Simulation summary

Crystal & Symmetry & Case & Method & Remark & Result & expt. \\
\hline
WC-type TaC & P-6m2 & - & PET-MAD-S 1.6 (machine-learned potential) & - & lowest q = 0 optical phonon frequency ν_opt (minus sign if imaginary) 429.3 cm^-1 & - \\
InGa₂As₃ & Cm & - & PET-OMAD-S (machine-learned potential) & - & atomic volume 24.5 Å³/atom & - \\
YIn₅N₆ & P2/m & - & DFT-PBEsol & - & atomic volume 12.8 Å³/atom & - \\
CsRbAgInBr6 & F-43m & - & hybrid DFT (HSE06) & - & calculated minimum direct energy gap 1.163 eV & - \\
WTiO4 & I-4m2 & +2% biaxial strain in the (001) plane, other dimensions held & SCAN & - & calculated energy gap 0.00 eV & - \\
tetrataenite (NiFe) & - & uniaxial strain ∥ [001]: +1% & DFT (LDA) & - & total magnetic moment per atom 1.44 μB per atom & unstrained NiFe (alloy, Fm-3m): saturation moment per atom 1.64 μB (magnetic induction) \\
Ca₂WVO₆ & P2₁/c & - & PBE+U & - & E_f -2.84 eV per atom & - \\
SnSSe & - & freestanding sheet & hybrid DFT (HSE06) & - & calculated minimum direct energy gap 2.206 eV & - \\
Al₄P₃ & R-3m & - & DFT (LDA) & - & E_f -0.32 eV per atom & - \\
ordered Sn₀.₇₅Ge₀.₂₅O₂ & P2 & uniaxial strain ∥ [010]: -1% & rigid-ion Morse (force field) & - & energy difference ΔE with respect to the unstrained lattice 0.955 meV per atom; tension-positive uniaxial stress -2.741 GPa & - \\
polar orthorhombic HfO₂ & Pca2₁ & (001)-plane biaxial strain: -1.2% & HSE06@PBE & - & calculated minimum direct energy gap 6.446 eV & unstrained HfO2 (monoclinic, P21/c): smallest direct gap 5.61 eV (powder, 300 K, diffuse reflectance) \\
Eu₂Sc₂CAs₂ & P-6m2 & - & DFT-PBEsol & doubtful & average DOS within approximately ±0.2 eV of the Fermi level 0.964 states/eV per atom; spin polarization ratio near the Fermi energy 90.91 % & - \\
Al2ZrO5 & Cmcm & +3% biaxial strain in the (001) plane, other dimensions held & DFT-PBEsol & - & hole conductivity effective mass (directional harmonic mean) 1.082 m0; energy difference ΔE with respect to the unstrained lattice 24.87 meV per atom; mean in-plane normal stress in the tension-positive convention 11.18 GPa & - \\
ordered Mg₀.₅Zn₀.₅O & Cm & (100)-plane biaxial strain: +1% & DFT (r2SCAN) & - & hole conductivity effective mass (directional harmonic mean) 1.242 m0; energy difference ΔE with respect to the unstrained lattice 1.489 meV per atom; mean in-plane normal stress in the tension-positive convention 1.969 GPa & - \\
MoIrCuAl6 & I4mm & - & DFT (r2SCAN) & - & atomic volume 17.0 Å³/atom & - \\
Pt8GeSi7 & Pm & - & DFT-PBEsol & - & unit-cell edge length a 5.608 angstrom; lattice parameter b 7.239 angstrom; c 5.934 angstrom; mass density 12.62 g/cm^3; nearest-neighbor distance averaged over all atoms 2.426 angstrom; cell angle beta (conventional cell) 90.09 ° & - \\
PNbS₅ & Pm & - & PET-MAD-S 1.6 (machine-learned potential) & doubtful: it relaxed to a cell whose proportions differ from the given one's by over 8% & E_f -0.50 eV per atom & - \\
Fe₂PtNiB₂ & Fmm2 & - & DFT-PBE & - & total magnetic moment per atom 0.74 μB per atom & - \\
ordered Ta₀.₅Nb₀.₅WS₄ & P-6m2 & at the lattice parameters of TaNbW₂Se₈ & vdW-DF-C09 & doubtful & average DOS within approximately ±0.4 eV of the Fermi level 0.357 states/eV per atom & - \\
zinc-blende SiC & - & - & PET-MAD-S 1.6+D3(BJ) (machine-learned potential) & - & E_f -0.37 eV per atom & formation enthalpy -62.7 kJ/mol, or -0.325 eV/atom (3C, 298 K) \\
NbZr2TiSi4 & Pm & - & DFT-PBE & - & E_f -0.81 eV per atom & - \\
cubic BaPbO₃ & Pm-3m & - & DFT (r2SCAN) & doubtful & average DOS within approximately ±0.2 eV of the Fermi level 0.091 states/eV per atom & - \\
ordered Ga₀.₅Al₀.₅N & Cm & - & DFT (r2SCAN) & - & hole conductivity effective mass (directional harmonic mean) 0.661 m0 & - \\
TiCrAlC & P-3m1 & (0001)-plane biaxial strain: -1% & WC & - & average DOS within approximately ±0.2 eV of the Fermi level 0.482 states/eV per atom; energy difference ΔE with respect to the unstrained lattice 2.620 meV per atom; mean in-plane normal stress in the tension-positive convention -3.463 GPa & - \\